First-principles data

At the GGA-PBE level, PbSi3C3Sn [R3m] shows a density of states within about 0.2 eV of the Fermi level of 0.216 states/eV per atom. At the GGA-PBEsol level, Hf<sub>3</sub>TiCN<sub>3</sub> [No. 107] shows a volume of 11.2 Å³/atom. According to PET-OMat-S (machine-learned potential), In2GaAl3N6 [Cm] (+0.75% biaxial strain in the (001) plane) has an energy relative to the unstrained cell of 1.296 meV/atom and a mean in-plane stress, positive in tension of 2.189 GPa. At the LDA level, Nb<sub>2</sub>AlC MAX phase [No. 194] (under 12 GPa pressure) (remark: without LO-TO splitting) shows a highest zone-center phonon of 706 cm-1. At the PBE0@PBE level, HfSiO<sub>4</sub> [No. 14] shows a computed band gap of 5.79 eV. As measured, HfSiO4 (amorphous) has a band gap of 6.0 eV. According to PBEsol+U, ordered Cd<sub>0.5</sub>Zn<sub>0.5</sub>Te [No. 156] (-2.4% equibiaxial strain in (0001)) has a volume of 29.7 Å³/atom. According to vdW-DF-C09, Cd<sub>2</sub>SO [No. 123] has a formation energy of -0.82 eV/atom. At the GGA-PBE level, Ag<sub>3</sub>NbS<sub>4</sub> [No. 215] shows a static dielectric constant of 5.3. According to GGA-PBEsol, Ta<sub>4</sub>Ag [No. 139] has a density of 15.77 g/cm³, a mean distance to the nearest neighbour of 2.827 Å, a lattice constant a of 3.323 Å, a lattice constant c of 15.86 Å and a mean distance from the Ta site to its 14 nearest neighbours of 3.021 Å. At the GGA-PBE level, CdFe<sub>2</sub>O<sub>4</sub> [No. 141] (remark: doubtful: it includes the strain energy of another functional's geometry) shows a formation energy of -1.21 eV/atom. Measurements on CdFe2O4 (Fd-3m) find a formation enthalpy of -1.5769 eV/atom (298 K). At the PBE+D3(BJ) level, t-Se shows a volume of 24.4 Å³/atom. As measured, it has a volume of 26.10 Å³/atom (diffraction). According to r²SCAN, PbGeO2 [P4/nmm] (remark: doubtful: it includes the strain energy of another functional's geometry) has a formation energy of -1.12 eV/atom. At the optB88-vdW level, BiGaO3 [Pm-3m] shows an electron effective mass of 0.20 m_e. At the GGA-PBEsol level, MgCd3S2Se2 [Amm2] (-1.2% biaxial strain in the (010) plane) shows a computed smallest direct gap of 1.063 eV. According to GGA-PBE, Sn3SeTe2 [P-3m1] (+2.4% biaxial strain in the (0001) plane) has a computed band gap of 0.00 eV. According to HSE, AlBN<sub>2</sub> [No. 115] (-1% equibiaxial strain in (110)) has a computed smallest direct gap of 4.310 eV. At the HSE06@PBE level, LaRbS2 [R-3m] (+1.6% uniaxial strain along [0001]) shows a computed smallest direct gap of 3.799 eV. According to PET-OMAD-S+D3(BJ) (machine-learned potential), quartz (SiO<sub>2</sub>) [No. 154] (biaxially strained by +2% in the (0001) plane, cell otherwise fixed) has an energy relative to the unstrained cell of 2.532 meV/atom and a mean in-plane stress, positive in tension of 1.608 GPa. At the HSE level, HgZn<sub>2</sub>Sn<sub>3</sub>P<sub>6</sub> [No. 115] (+3% equibiaxial strain in (001)) shows a computed smallest direct gap of 0.575 eV. According to GGA-PBEsol, calcite-type FeBO<sub>3</sub> (remark: not the ground state; doubtful) has a density of states within about 0.2 eV of the Fermi level of 0.550 states/eV per atom and a largest spin moment on one atom of 3.736 μB. As measured, FeBO3 (R-3c) has an ordered moment of 4.7 μB (for Fe, at 77 K). According to GGA-PBEsol, Al<sub>2</sub>LuScO<sub>6</sub> [No. 187] (remark: without LO-TO splitting) has a highest zone-center phonon of 815 cm-1. According to LDA (VWN), ZrTaCSi [No. 160] has a density of states within about 0.2 eV of the Fermi level of 0.646 states/eV per atom and a mean Fermi velocity of 4.019 10⁵ m/s. At the GGA-PBEsol level, TiNbCo<sub>6</sub> [No. 123] (-0.75% equibiaxial strain in (001)) shows a volume of 11.1 Å³/atom. At the GGA-PBE level, LiAg<sub>7</sub>O<sub>4</sub> [No. 166] (remark: doubtful: it includes the strain energy of another functional's geometry) shows a formation energy of -0.28 eV/atom.